DySiO in #166
functional: r²SCAN+rVV10
bulk modulus: 120 GPa

Ag3AsS4 in Pmn21
functional: DFT (r2SCAN)
bulk modulus: 47 GPa

In2Zn3O6 in #160
functional: DFT (r2SCAN)
volume: 12.7 Å³ per atom

ErNiSn in Pnma
functional: DFT (r2SCAN)
volume: 19.7 Å³ per atom
expt.: volume 19.88 Å³/atom (diffraction)